Crystal	Space group	System	measured	Method	Calculated largest energy gap near the Fermi level [eV]	Calculated gap between the highest occupied and lowest unoccupied levels [eV]
rhombohedral GaAl₃PAs₃	R3m	substitutional In on the Ga site, site fraction 1/4	-	PBEsol	1.142	1.142
MgZnO2	R3m	Mn substituting for Zn, 1 in 7	MgZnO2 (alloy, P63mc): band gap 4.5 eV (film)	PBE	0.660	0.330